First-principles data

| Formula | Symmetry | Case | measured | Method | Remark | Result |
|---|---|---|---|---|---|---|
| ordered Cd0.75Zn0.25S0.75Te0.25 | P3m1 | +3% biaxial strain in the (0001) plane, other dimensions held | - | HSE | - | calculated min. direct gap 0.678 eV |
| P2SiSr | I-42d | - | - | GGA-PBEsol | - | effective mass of electrons 0.48 m0 |
| Cu5Ge | R32 | +1.6% biaxial strain in the (0001) plane | - | r²SCAN | - | DOS within ~0.2 eV of EF 0.294 states/eV per atom; strain energy per atom 5.009 meV atom⁻¹; average in-plane stress (tensile positive) 3.918 GPa |
| rock-salt GaN | - | - | GaN (P63mc): volume 11.52 Å³/atom (diffraction) | HISS | - | V/N 9.1 Å^3/atom |
| BaCaF6Hg | Imm2 | - | - | GGA-PBEsol | without LO-TO splitting | highest-frequency Γ mode without LO–TO splitting 353 1/cm |
| MgZrSb | P4/nmm | - | - | PET-OMAD-S (machine-learned potential) | - | lowest optical phonon frequency at Γ (imaginary shown as negative) 88.76 1/cm |
| AgLa2Sc | P4mm | - | - | HSE | without LO-TO splitting | highest-frequency Γ mode without LO–TO splitting 158 1/cm |
| Ni3Ti5 | P4/mmm | - | - | HSE | - | V/N 14.2 Å^3/atom |
| AsNi3Zn2 | R-3m | - | - | MACE-MPA-0 (machine-learned potential) | - | V/N 13.1 Å^3/atom |
| Mg3Cu4S5Se2 | R3m | - | - | MACE-MPA-0 (machine-learned potential) | - | GH 13.10 GPa; E_VRH 36.44 GPa; elastic constant C11 79.03 GPa; elastic constant C12 45.89 GPa; elastic constant C13 39.31 GPa; elastic constant C33 95.88 GPa |
| hcp Ag | P63/mmc | +4.5% shear strain between [0001] and [11-20] | - | SCC-DFTB (tight binding) | - | DOS within ~0.2 eV of EF 0.345 states/eV per atom; mean Fermi velocity ⟨vF⟩ 11.30 10⁵ m/s; strain energy per atom 1.197 meV atom⁻¹; tangential stress 0.592 GPa |
| CuNiTi | I4mm | - | - | AM05+SOC | - | DOS within ~0.2 eV of EF 0.497 states/eV per atom |
| TiMoCN | P31m | on the lattice of HfMoCN | - | r²SCAN | - | DOS within ~0.4 eV of EF 0.469 states/eV per atom |
| CdMg2SeTe2 | I-4m2 | - | - | HSEsol | - | calculated min. direct gap 2.189 eV |
| K2O6TeZr | Fm-3m | - | - | SevenNet-0 (machine-learned potential) | - | lowest optical phonon frequency at Γ (imaginary shown as negative) 132.8 1/cm |
| CdCl6CsSc | P312 | - | - | GGA-PBEsol | - | V/N 32.6 Å^3/atom |
| ordered K0.5Li0.5MgBi | P4mm | - | - | GGA-PBEsol | doubtful | mh* (harmonic average over directions) 0.336 m0 |
| AuCuGaLa | R3m | on the lattice of LaNiCuGa | - | r²SCAN | - | in-plane ρλ product 9.613 10⁻¹⁶ Ω m²; ρλ product along [001] 28.31 10⁻¹⁶ Ω m² |
| O4SnSr2 | Cmce | - | - | mBEEF | - | V/N 15.1 Å^3/atom |
| Te | Pm-3m | at 4.5 GPa | Te (rhombic) at ambient pressure: density 6.24 g/cm³ (293 K) | GGA-PBEsol | - | lattice constant a 3.084 Å; mass density 7.223 g cm⁻³; mean nearest-neighbor separation 3.084 Å; minimum first-shell distance around Te 3.084 Å; distance from tellurium to the furthest atom in its first coordination sphere 3.084 Å; relative change in volume ΔV/V0 -6.352 % |
| AlTi3 | Pmmn | - | AlTi3 (P63/mmc): density 4.2 g/cm³ | r²SCAN | - | mass density 4.256 g cm⁻³; mean nearest-neighbor separation 2.782 Å; lattice constant a 4.649 Å; lattice parameter b 5.586 Å; lattice parameter c 5.125 Å; shortest interatomic distance involving Al 2.797 Å |
| SSc2 | P4/nmm | +1.5% biaxial strain in the (100) plane | - | GGA-PBEsol | - | V/N 20.4 Å^3/atom |
| Nb2S6Sr | C2/m | - | - | r²SCAN | - | mean first-shell distance at the S site 2.420 Å |
| ZrPd | P4/nmm | - | - | HSE | - | elastic constant C33 199.0 GPa; elastic constant C44 64.11 GPa; Poisson's ratio νH in the Hill approximation 0.322 |